DFT results

NaYF4 in R-3m, +0.5% uniaxial strain along [0001] by GW (G0W0@PBE) => calculated direct band gap 10.15 eV
TiLa2O5 in No. 62, (010) in-plane biaxial strain of +2%, no out-of-plane cell relaxation by r²SCAN0 => calculated direct band gap 6.305 eV
Mg2SnSiO6 in Cm by GW (G0W0@PBE) => calculated direct band gap 4.681 eV
La2ScInO6 in Fm-3m, on the lattice of La2ScTiO6 by GGA-PBEsol => calculated direct band gap 2.950 eV
ordered Sn0.25Si0.75C in No. 156, biaxial ε∥ = +2%, (0001) plane by GW (G0W0@PBE) => calculated direct band gap 3.400 eV
ordered W0.75Mo0.25O3 in No. 75, uniaxial strain ε = +1% along [001] by PBE0@PBE => calculated direct band gap 3.016 eV
α-GaPO4 in P3121 by LDA => calculated direct band gap 4.787 eV; vs experiment: band gap = 7.1 eV
AlGa2P3 in No. 156, biaxial ε∥ = -1%, (11-20) plane by PBE0@PBE => calculated direct band gap 3.335 eV
SnSi2Ge3 in No. 119, sheared by +3.6% between the [100] and [001] axes by HSE06 => calculated direct band gap 0.695 eV
rock-salt barium selenide, under an applied pressure of 1 GPa by HSE06@PBE => calculated direct band gap 3.016 eV; vs experiment: BaSe (NaCl structure, Fm-3m) at ambient pressure: smallest direct gap = 3.66 eV (2 K, at X)
NiHfSi in No. 216 by HSE06 => calculated direct band gap 1.593 eV
ordered WSe1.5S0.5, two-dimensional (2D) nanosheet by GGA-PBE => calculated direct band gap 1.591 eV
Li2SbVO6 in No. 148 by GW (G0W0@PBE) => calculated direct band gap 3.222 eV
Pb2ZrSnO6 in Amm2, +2% biaxial strain in the (001) plane, other dimensions held by HSE06@PBE => calculated direct band gap 3.333 eV
GaAl2P2As in P3m1 by GW (G0W0@PBE) => calculated direct band gap 2.204 eV
InAlSb2 in P-4m2 by GGA-PBE => calculated direct band gap 0.538 eV
Sc2InAlN4 in Pmmm by r²SCAN0 => calculated direct band gap 3.030 eV
boron nitride (BN) in No. 194, biaxial ε∥ = +2.4%, (0001) plane by LDA => calculated direct band gap 3.304 eV; vs experiment: BN (hexagonal layered, P63/mmc): smallest direct gap = 6.36 eV (film, 300 K, photocurrent excitation spectroscopy)
LiCa2LaTi4O12 in I4/mmm, at 4 GPa by TASK => calculated direct band gap 2.928 eV
ordered Cs0.5Li1.5S in No. 164, biaxial ε∥ = -2%, (0001) plane by PW91 => calculated direct band gap 2.884 eV
ZnMgSi2O6 in No. 15, sheared by +1.5% between the [100] and [010] axes by GGA-PBEsol => calculated direct band gap 4.218 eV
ZnMg2O3 in No. 164, ε = +1.6% along [1-100], all other strain components zero by HSE06@PBE => calculated direct band gap 4.976 eV
AlInPAs in No. 25, cell parameters taken from InGaPAs by r²SCAN+D3(BJ) => calculated direct band gap 1.324 eV
HfSSe in No. 12, sheared by +3.6% between the [010] and [100] axes by GW (G0W0@PBE) => calculated direct band gap 1.079 eV